DFT results

Cs2K2OAt2 [I4/mmm] was studied in r2SCAN+D3(BJ), where its calculated bandgap energy equals 1.6 eV.

Within DFT (PBEsol), Ti3Sn [Pm-3n, No. 223] is found to have a density of states within about 0.2 eV of the Fermi energy of 1.642 states/eV per atom.

MoN2F4 [P-1, No. 2] was studied in r2SCAN+rVV10 (remark: without LO-TO splitting), where its highest optical phonon frequency at Γ equals 2415 cm⁻¹.

Within r2SCAN meta-GGA, GeTiO4 [Pmc2_1, No. 26] (remark: doubtful: two programs disagree under PBEsol) is found to have a density ρ of 3.998 g/cm^3 and a c-axis lattice parameter of 4.921 angstrom.

Within MACE-MPA-0 (machine-learned potential), Co6SiGe2 [P-62m, No. 189] is found to have a C44 of 87.69 GPa, a Poisson's ratio (Voigt–Reuss–Hill average) of 0.339, a longitudinal wave speed cL in a polycrystal of 5.948 km s⁻¹, a speed of sound (shear waves, polycrystal) of 2.937 km s⁻¹ and an elastic Debye temperature θD of 437.2 K.

NbW [Pm-3m, No. 221] was studied in PET-OMat-S (machine-learned potential), where its energy per atom referenced to the Cmmm structure equals 12.13 meV/atom.

Within PET-OMat-S (machine-learned potential), MgTaPt2 [P4/mmm, No. 123] is found to have a formation energy from the elements of -0.7 eV/atom.

Experiment gives CeO2 (Fm-3m) an electronic permittivity of 5.31 (single crystal, transmissivity and reflectivity) and a refractive index of 2.42 (at 589 nm). Within DFT (PBEsol), ceria (CeO2) is found to have a lowest q = 0 optical phonon frequency ν_opt (minus sign if imaginary) of 276.9 cm⁻¹, a mean high-frequency relative permittivity of 7.768, a long-wavelength index of refraction (isotropic average) of 2.787 and a signed birefringence (nε − nω) of 0.000.

Within PET-OMat-S (machine-learned potential), Sn4GeSi3 [Pmm2] is found to have a lowest q = 0 optical phonon frequency ν_opt (minus sign if imaginary) of 46.52 cm⁻¹.

Within r2SCAN meta-GGA, MgCd2S3 [Immm, No. 71] (+4.5% shear deformation between [010] and [001]) is found to have a strain energy of 5.163 meV/atom and a shearing stress (τ) of 1.882 GPa.

Within PET-OMat-S (machine-learned potential), VW [Fd-3m, No. 227] (remark: without LO-TO splitting) is found to have a highest optical phonon frequency at Γ of 282 cm⁻¹.

Within mTASK, Cr2P2O7 [C2/m] (remark: not the ground state) is found to have a maximum spin magnetic moment on a single atom of 3.924 μB.

Within r2SCAN meta-GGA, SrNiGaGe2 [I4mm] (on the lattice of SrNiSnGe2) is found to have a phonon-limited in-plane resistivity ρab at 300 K of 28.54 μΩ cm, a c-axis resistivity due to electron-phonon scattering at 300 K of 21.86 μΩ cm, an electron-phonon coupling parameter of 0.375 and a conduction-electron mean free path at 300 K of 8.586 nm.

Within PET-OMAD-S (machine-learned potential), La3YSc2Se3S3 [Cm] is found to have a formation energy from the elements of -1.9 eV/atom.

ZnAl4As4S [R3m] was studied in PET-OMat-S (machine-learned potential), where its lowest q = 0 optical phonon frequency ν_opt (minus sign if imaginary) equals 51.02 cm⁻¹.

GaAlAsSb [Pmc21] (-0.5% biaxial strain in the (100) plane) was studied in r2SCAN meta-GGA (remark: without LO-TO splitting), where its highest optical phonon frequency at Γ equals 357 cm⁻¹.

ZrIr2Pt [Cmmm, No. 65] was studied in DFT (PBEsol), where its density of states within about 0.4 eV of the Fermi energy equals 0.519 states/eV per atom.

In the lab, unstrained BN (hexagonal, P63/mmc) shows a band gap of 6.4 eV (approximate). hexagonal BN (+4.5% shear deformation between [1-100] and [0001]) was studied in r2SCAN+rVV10, where its calculated bandgap energy equals 4.7 eV.

Within LDA (VWN), Fe2Pd3Zn [P4/mmm] is found to have a magnetic moment of 1.1 μB per atom.

Ga4P2AsSb [P-42m, No. 111] (using the In4P2AsSb cell parameters) was studied in r2SCAN meta-GGA, where its average nearest-neighbor distance equals 2.624 angstrom and its ⟨d⟩ from the Ga site to its 4 NNs equals 2.651 angstrom.

Sr2Fe2MnCoSi4 [C222, No. 21] was studied in DFT (PBEsol), where its density of states within about 0.4 eV of the Fermi energy equals 0.830 states/eV per atom, its spin polarization near EF equals -22.44 %, its highest zone-center phonon frequency of the computed cell equals 413.5 cm⁻¹, its maximum spin magnetic moment on a single atom equals 1.562 μB and its E_mix (ref. SrFeCoSi2 and SrFeMnSi2, both I-4m2) equals 19.87 meV/atom.

Within PBEsol on HSE06 bands + spin-orbit coupling, BeZnSTe [R3m, No. 160] is found to have a μh,ab (300 K) of 249.7 cm² V⁻¹ s⁻¹, an out-of-plane (c-axis) hole mobility at 300 K of 66.13 cm² V⁻¹ s⁻¹, a hole mobility parallel to the applied stress at 300 K of 66.13 cm² V⁻¹ s⁻¹ and an average hole mobility perpendicular to the stress at 300 K of 249.7 cm² V⁻¹ s⁻¹.

Within HSE06 hybrid DFT, BaSrCa2Sb2O [I4mm] (-3.6% biaxial strain in the (001) plane) is found to have a calculated minimum direct band gap of 1.084 eV, a strain energy of 26.78 meV/atom and a mean in-plane stress σ∥ (positive = tensile) of -4.273 GPa.

TaNb2Mo5 [I4/mmm] was studied in PET-OMat-S (machine-learned potential), where its bulk modulus B0 equals 224 GPa.